Calculated properties

We ran PBEsol on orthorhombic GaAl$_{2}$P$_{2}$As (space group Imm2, orthorhombic) (+3% shear strain between [001] and [100]) (remark: without LO-TO splitting) and found that its highest phonon wavenumber at q = 0 (without LO–TO splitting) is 435 cm-1.

We ran LDA on monoclinic Li$_{2}$SO$_{3}$ (space group Cc, monoclinic) (remark: without LO-TO splitting) and found that its highest phonon wavenumber at q = 0 (without LO–TO splitting) is 984 cm-1.

We ran PBE on rhombohedral KNbSe$_{3}$ (space group R3m, rhombohedral) (remark: without LO-TO splitting) and found that its highest phonon wavenumber at q = 0 (without LO–TO splitting) is 255 cm-1.

We ran PBEsol on O3-NaRhO$_{2}$ (space group R$\bar{3}$m, rhombohedral) (+0.75% biaxial strain in the (0001) plane) (remark: without LO-TO splitting) and found that its highest phonon wavenumber at q = 0 (without LO–TO splitting) is 509 cm-1.

We ran PBEsol on cubic perovskite KNbO$_{3}$ (remark: without LO-TO splitting) and found that its highest phonon wavenumber at q = 0 (without LO–TO splitting) is 487 cm-1. Measurements on it find a highest zone-centre phonon of 826 cm⁻¹ (cubic, 710 K, LO3 mode, IR reflectance).

When Al4P2AsSb (space group Pmm2) (at 4 GPa) is calculated with CHGNet 0.3.0+D3(BJ) (machine-learned potential) (remark: without LO-TO splitting), the highest phonon wavenumber at q = 0 (without LO–TO splitting) is 363 cm-1.

When tetragonal RbNaO (space group P4/nmm, tetragonal) is calculated with PBEsol (remark: without LO-TO splitting), the highest phonon wavenumber at q = 0 (without LO–TO splitting) is 433 cm-1.

When orthorhombic GeBi$_{2}$Se$_{2}$Te$_{2}$ (space group Imm2, orthorhombic) is calculated with PET-OMAD-S (machine-learned potential) (remark: without LO-TO splitting), the highest phonon wavenumber at q = 0 (without LO–TO splitting) is 176 cm-1.

We ran PBE on α-quartz SiO$_{2}$ (+1% biaxial strain in the (0001) plane) (remark: without LO-TO splitting) and found that its highest phonon wavenumber at q = 0 (without LO–TO splitting) is 1139 cm-1. Experimentally, unstrained SiO2 (P3221) has a highest zone-centre phonon of 1157 cm⁻¹ (1.5 K, infrared reflectivity fit).

When tetragonal Na$_{2}$HgO$_{2}$ (space group I4/mmm, tetragonal) (+2.4% shear strain between [100] and [001]) is calculated with LDA (remark: doubtful; without LO-TO splitting), the highest phonon wavenumber at q = 0 (without LO–TO splitting) is 649 cm-1.

We ran SevenNet-0 (machine-learned potential) on tetragonal Sr$_{2}$HfTiO$_{6}$ (space group P4mm, tetragonal) (remark: without LO-TO splitting) and found that its highest phonon wavenumber at q = 0 (without LO–TO splitting) is 752 cm-1.

When tetragonal TaSi$_{2}$ (space group I4/mmm, tetragonal) is calculated with SevenNet-0 (machine-learned potential) (remark: without LO-TO splitting), the highest phonon wavenumber at q = 0 (without LO–TO splitting) is 279 cm-1.